| crystal | space group | system | theory | result | observed |
|---|---|---|---|---|---|
| lithium copper chloride (LiCuCl2) | R-3m | pressure: 6 GPa | r2SCAN meta-GGA | volume 15.0 Å³/atom | - |
| GeO | - | freestanding sheet | DFT (PBE) | ionization energy 5.46 eV | - |
| PbSiCTe | R3m | - | MS2 | mean electron mass 0.27 m_e | - |
| Li2CaSiO4 | I-42m | at 7.5 GPa | rigid-ion Morse (force field) | volume 9.8 Å³/atom | Li2CaSiO4 (I-42m) at ambient pressure: volume 10.33 Å³/atom (diffraction) |
| rhombohedral perovskite CsGeBr3 | - | - | r2SCAN meta-GGA | calculated band gap 1.49 eV | - |
| magnesium zinc oxide (MgZnO2) | Cm | -1.2% uniaxial strain parallel to [010] | TPSS | mean electron mass 0.26 m_e | - |
| titanium tantalum carbide (TiTaC2) | P4/mmm | - | DFT (PBE) | density of states within about 0.2 eV of the Fermi level 0.302 states/eV per atom; mean Fermi velocity 6.785 10⁵ m/s | - |
| 1T-HfS2 | - | biaxial ε∥ = -3.6%, (0001) plane | revPBE | calculated smallest direct gap 1.451 eV | - |